formula	space group	case	theory	remark	result	lab value
rutile SnO2	P42/mnm	As substituting for Sn, 1 in 8	HSE	-	calculated largest eigenvalue gap in the neighborhood of the Fermi level 1.651 eV; calculated E_LUMO − E_HOMO 0.000 eV	undoped SnO2 (P42/mnm): band gap = 3.5 eV (approximate)
CsVS2O8	P-3	neutral vanadium antisite on the S site, 36-atom host supercell, chemical potentials taken from the elemental phases	r²SCAN	doubtful: it includes the strain energy of another functional's geometry	defect formation enthalpy ΔHf -3.21 eV	-
WMoSe2Te2	Pmm2	Sb-for-Te substitution (Sb_Te) (next to 3 W), substitution level 1/8	r2SCAN+rVV10	-	substitution energy E_sub 1.37 eV	-
CsAgTeCl6 (11-20)	P312	10.4 Å thick film	optPBE-vdW	-	calculated direct gap Eg,dir 1.673 eV	-
Mg3Y3PtPd2 intermetallic	P-62m	(10-10) facet, 6.3 Å thick film	GGA-PBEsol	-	surface energy γ 1.25 J/m²	-
ordered In0.2Ga0.8As (100)	I-4m2	8.1 Å thick film	HISS+SOC	-	calculated direct gap Eg,dir 2.019 eV	In0.2Ga0.8As (alloy, F-43m): band gap = 1.13 eV (film, 300 K, direct; epitaxial single crystal on (100) GaAs, n = 1e17-1e18 cm-3, electroreflectance)
Al8P5Bi3	Pm	-	r²SCAN	-	volume 24.2 Å³ per atom	-
ErIr2Si2	I4/mmm	-	r²SCAN	-	N(E) within ~0.4 eV of EF 0.634 states/eV per atom; spin polarisation of the electronic states near the Fermi level -54.77 %; maximum atom-resolved spin moment 2.840 Bohr magnetons	ordered moment = 8.76 μB (for Er, neutron diffraction and Mössbauer study)